First-principles data

We ran PBEsol on SnCuAg (001) (space group No. 139) (t_film = 19.9 Å) and found that its mean nearest-neighbour distance is 2.667 angstrom, its vertical distance between the film's topmost and bottommost nuclei is 17.92 angstrom and its shortest interatomic contact is 2.585 angstrom.

When BiSb3Te6 (space group No. 8) is calculated with TPSS, the calculated energy gap between occupied and unoccupied states is 0.044 eV.

In the lab, TiS3 (P21/m) shows an optical gap of 1.07 eV (at an unstated temperature, from the photocurrent's spectrum, on interconnected ribbons). We ran HSE06 on a sheet of TiS3 (space group No. 11) (number of layers: 2) (remark: doubtful: the run may have ended in a false, metastable or unconverged electronic or spin state) and found that its calculated band gap Eg is 1.10 eV.

When a sheet of MoNbSe4 (space group No. 59) (number of layers: 4) is calculated with PBE+D3(BJ), the mean nearest-neighbour distance is 2.546 angstrom, the z_max − z_min of the atomic positions is 22.27 angstrom and the mean interlayer spacing ⟨d⟩ is 6.278 angstrom.

When In_Ga (site 2 of 5) in AlGa5As6 (space group No. 156) (1 out of 15) is calculated with r2SCANh, the calculated largest eigenvalue gap in the neighborhood of the Fermi level is 1.387 eV and the calculated energy gap between occupied and unoccupied states is 1.387 eV.

We ran PET-OMat-S (machine-learned potential) on Fe substituting for Cr in TiCrN2 (space group P4/mmm) (1 in 8) and found that its substitution energy E_sub is 0.91 eV.

We ran HSE06@PBE on LiSbSe2 (010) (space group No. 8) (t_film = 5.7 Å) and found that its calculated band gap Eg is 1.28 eV.

When ordered Ga0.5Al0.5N (11-20) (space group No. 156) (t_film = 7.9 Å) is calculated with PBEsol, the electron affinity is 3.61 eV.

We ran PBE+D3(BJ) on a sheet of ordered Hf0.5Zr0.5S2 (space group No. 12) (number of layers: 2) and found that its mean nearest-neighbour distance is 2.545 angstrom, its z_max − z_min of the atomic positions is 8.687 angstrom and its mean interlayer spacing ⟨d⟩ is 5.767 angstrom.

We ran PBE on the (11-20) surface of La2SSe2 (space group P-6m2) (4.6 Å film) and found that its E_surf is 0.43 J m⁻².

When AlGaInP3 (010) (space group No. 8) (t_film = 3.9 Å) is calculated with PBEsol, the ionisation energy is 5.67 eV.

When a sheet of tetragonal FeTe (number of layers: 3) is calculated with PBE+D3(BJ), the net spin moment is 0.99 μ_B/atom.

We ran PBE on GaMoSi (space group No. 153) and found that its minimum optical phonon frequency ω_min at the Γ point (imaginary modes negative) is 108.7 1/cm.

When Hg2CdTe3 (11-20) (space group No. 156) (t_film = 9.2 Å) is calculated with PBEsol, the E_surf is 0.20 J m⁻².

We ran SevenNet-0 (machine-learned potential) on TiZrSr2O6 (100) (space group No. 87) (t_film = 5.7 Å) and found that its E_surf is 0.76 J m⁻².

When TiMoC2 (11-20) (space group No. 187) (t_film = 7.1 Å) is calculated with r²SCAN, the average DOS within approximately ±0.2 eV of the Fermi level is 0.513 states/eV per atom.